DFT (r2SCAN) gives a neutral Ge-site vacancy (VGe) (site 1 of 5) in monoclinic Ge5 N8 Si1 in Pm, no. 6 (28-atom simulation cell) a mean outward relaxation of the nearest neighbours around the defect of 0.011 Å and a largest host-atom relaxation distance of 0.317 Å.
DFT (LDA) gives Mg on the Al site (MgAl) (4-fold site) in trigonal Al2 N1 P1 in P3m1, no. 156 (1 in every 18, with +1% equibiaxial strain parallel to (0001) in the ordered crystal's frame) (remark: doubtful: the moment doesn't fit the electron count, so bands are partly filled on this k-mesh) a total spin moment per cell of 0.515 Bohr magnetons and a max. atomic spin moment m$_s$ of 0.091 Bohr magnetons.
DFT-PBEsol gives orthorhombic Co1 Cu1 O4 in Cmmm, no. 65 a net spin moment of 0.32 μB/atom.
rev-vdW-DF2 gives Si on the Ga site (SiGa) in rhombohedral B1 Ga1 P2 in R3m, no. 160 (substituted fraction x = 1/7) (remark: doubtful) a substitution energy of 0.56 eV.
PBE+D3(BJ) predicts that a (10$\bar{1}$0) slab of trigonal Ga3 Li1 Na2 S3 Se3 in P31m, no. 157 (film thickness 5.6 Å) (remark: doubtful: the cells may differ in a second way, such as a distortion that only some of them made, so their differences needn't come from the stated change) has a CBM depth below vacuum of 3.25 eV.
MACE-MPA-0 (machine-learned potential) predicts that monoclinic Ge4 Pd1 Pt7 Si4 in Cm, no. 8 has a formation energy from the elements of -0.58 eV per atom.
MACE-MPA-0 (machine-learned potential) predicts that a neutral Si-site vacancy (VSi) (6-fold site) in rhombohedral Ge2 N4 Si1 in R3m, no. 160 (relative to the pure elements, supercell of 28 atoms) has a defect formation energy of 8.89 eV.
DFT-PBE gives tetragonal Co4 Fe1 in I4/mmm, no. 139 (remark: without LO-TO splitting) a top zone-centre optical mode of 284 cm⁻¹.
RPBE predicts that monoclinic Mo1 Ni2 Si8 Ti4 W1 in Cm, no. 8 (remark: doubtful: it includes the strain energy of another functional's geometry) has a Ti$_2$MoNiSi$_4$–Ti$_2$WNiSi$_4$ mixing energy (Pm endmembers as reference) of -0.299 meV atom⁻¹.
r2SCAN+rVV10 predicts that the (110) surface of B2 MgSc in Pm-3m (15.1 Å film) has a work function of 3.92 eV.
r2SCAN+D3(BJ) gives alpha-quartz SiO$_2$ in P3$_2$21, no. 154 a calculated minimum direct energy gap of 6.751 eV. As measured, SiO2 (P42/mnm) has an optical gap of 8.75 eV (single crystal, 290 K, optical absorption threshold).
PBE+D3(BJ) predicts that a sheet of InGaSSe in R3m (1 layer) (remark: doubtful) has a CBM depth below vacuum of 4.00 eV.
DFT (r2SCAN) gives Ge on the In site (GeIn) in CuAu-I ordered InGaAs$_2$ (substituted fraction x = 1/8) (remark: doubtful: it includes the strain energy of another functional's geometry) a substitution energy of 1.44 eV.
DFT-PBE predicts that the (11-20) surface of HfNbN2 in P-3m1 (4.5 Å film) (remark: doubtful: it includes the strain energy of another functional's geometry) has an E$_{surf}$ of 2.56 J/m^2.
PBE0 predicts that InCl in Cmcm has a calculated width of the largest electronic gap close to E$_F$ of 1.770 eV and a calculated ε(lowest unoccupied) − ε(highest occupied) of 1.770 eV.
DFT-PBE gives orthorhombic As1 P1 Ru2 in Pmc2$_1$, no. 26 an average DOS within approximately ±0.2 eV of the Fermi level of 0.543 states/eV per atom.
DFT-PBE gives Hf on the Ti site (HfTi) (site 2 of 2) in rhombohedral C4 Ti3 W1 in R$\bar{3}$m, no. 166 (substituted fraction x = 1/12) a substitution energy of 0.14 eV.
PET-MAD-S 1.6 (machine-learned potential) predicts that orthorhombic Si6 Ta2 V1 in C222, no. 21 has a G$_H$ of 138.6 GPa and a VRH Young's modulus of 326.7 GPa.
r2SCAN+rVV10 gives a neutral Lu interstitial in LuScSi2O7 in C2 (33-atom cell) a total spin moment per cell of 1 Bohr magnetons and a max. atomic spin moment m$_s$ of 0.161 Bohr magnetons.
PET-OMat-S (machine-learned potential) gives cubic As1 Li4 P3 Zn4 in P$\bar{4}$3m, no. 215 a formation energy from the elements of -0.55 eV per atom.
rSCAN predicts that Au on the Ru site (AuRu) (site 5 of 6) in trigonal Ag1 Pt1 Ru2 in P3m1, no. 156 (x_Au = 16.7%) has an average DOS within approximately ±0.4 eV of the Fermi level of 0.677 states/eV per atom.
DFT (r2SCAN) gives a (010) slab of monoclinic Mg1 O4 Zn3 in Cm, no. 8 (film thickness 6.5 Å) a CBM depth below vacuum of 3.85 eV.
PBE+D3 gives a two-dimensional crystal of monoclinic H4 Mg1 O4 Zn1 in P2/m, no. 10 (1-layer slab) a CBM depth below vacuum of 1.39 eV.
SCAN gives a (0001) slab of hexagonal Na$_3$Sb (film thickness 19.1 Å) (remark: doubtful: it includes the strain energy of another functional's geometry) an E$_{surf}$ of 0.30 J/m^2.
DFT-PBEsol gives monoclinic Al2 B1 In1 N4 in Pm, no. 6 an a-axis lattice constant of 5.007 Å, a b-axis length of 3.095 Å, a c-axis lattice parameter of 5.380 Å, a volumetric mass density of 4.694 g/cm3, an average distance from each atom to its closest neighbor of 1.754 Å and an average nearest-neighbor distance around B (CN = 4) of 1.720 Å.
DFT-PBEsol gives HfTi3O8 in I-42m a Γ-point frequency of the computational cell's topmost phonon branch of 788.4 cm⁻¹.
DFT-PBEsol predicts that cubic K2 Nb1 O6 Ta1 in Fm$\bar{3}$m, no. 225 has a formation energy from the elements of -2.70 eV per atom.
DFT-PBE predicts that Zn4Se3O in Amm2 has a cell volume per atom of 21.4 A^3/atom.
PET-OMAD-S (machine-learned potential) predicts that tetragonal Ge3 Pd1 Pt3 Si1 in I4mm, no. 107 has a bulk modulus of 162 GPa.
HSE06@PBE gives antifluorite Li$_2$Te in Fm$\bar{3}$m, no. 225 a calculated minimum direct energy gap of 3.889 eV.
DFT-PBE predicts that a two-dimensional crystal of C1 Ge1 has an a-axis lattice constant of 3.255 Å, an average distance from each atom to its closest neighbor of 1.879 Å, a vertical distance between the top and bottom atoms of 0.000 Å and an average nearest-neighbor distance around Ge (CN = 3) of 1.879 Å.
DFT (r2SCAN) predicts that a (10$\bar{1}$0) slab of wurtzite SiC (slab thickness 16.0 Å, H-passivated) has a CBM depth below vacuum of 2.19 eV.